Calculated properties

crystal & symmetry & system & functional & remark & cell volume per atom [Å³ per atom] & measured \\
\hline
monoclinic Ta3HfSi2Ge2 & #6 & - & PET-MAD-S 1.6 (machine-learned potential) & - & 16.0 & - \\
zinc-blende FeN & #216 & - & GGA-PBE & doubtful & 9.5 & volume = 9.99 Å³/atom (diffraction) \\
cubic Ni3Mo3B & #227 & - & GGA-PBE & - & 12.4 & - \\
rock-salt CaTe & Fm-3m & - & DFT-LDA & - & 30.0 & volume = 31.93 Å³/atom (diffraction) \\
tetragonal CaF2 & #136 & - & DFT-LDA & - & 15.0 & CaF2 (Fm-3m): volume = 13.59 Å³/atom (diffraction) \\
tetragonal MnRbTe2 & #119 & +2% biaxial strain in the (100) plane & PET-OMat-S (machine-learned potential) & - & 36.0 & - \\
trigonal Zn2CdMgS4 & #156 & - & r2SCAN meta-GGA & - & 21.7 & - \\
MoCrO6 & Pm & - & r²SCAN+rVV10 & - & 14.2 & - \\